LiCdPO4 (Pna21): calculated and measured properties

Volume: measured: 11.54 Å³/atom (diffraction) | calculated: DFT (r2SCAN) 11.58 Å³/atom